Q: What does WC give for potassium neptunium telluride (KNp₂Te₆) (Immm) (remark: doubtful: the k-mesh, or the interpolation on it, may be too coarse)?
A: The magnetic moment is 0.69 μB/atom.

Task: estimate the PBEsol result for Co3Cu3C2 (R32).
Answer: E_f 0.26 eV atom⁻¹

Task: estimate the PBEsol result for intermetallic CaCo₂Pb₂ (I4/mmm).
Answer: cell volume per atom 20.7 Å^3/atom

Task: estimate the HSE06 result for yttrium bismuth sulfide (Y₄BiS₃) (I4/mmm).
Answer: calculated Eg 0.00 eV

Q: What does r²SCAN give for intermetallic W₅Rh (P4/mmm) (on the lattice of Cr5Rh)?
A: The mean NN distance is 2.574 Å and the first-shell ⟨d⟩ at the W site is 2.693 Å.

Q: What does TPSS give for 4H-germanium?
A: The cell volume per atom is 23.7 Å^3/atom.
When Ge (Fd-3m) is measured, the volume is 22.63 Å³/atom (298 K, diffraction).

Q: What does MACE-MPA-0+D3(BJ) (machine-learned potential) give for magnesium zinc oxide (Mg₄Zn₃O₇) (R3̄m) (R-3m order with 43% unlike pairs)?
A: The E_f is -2.33 eV atom⁻¹.

Q: What does r²SCAN give for intermetallic Mg₆Zr₃Sc₅ (Amm2) (Amm2 order with 62% unlike pairs)?
A: The cell volume per atom is 23.3 Å^3/atom.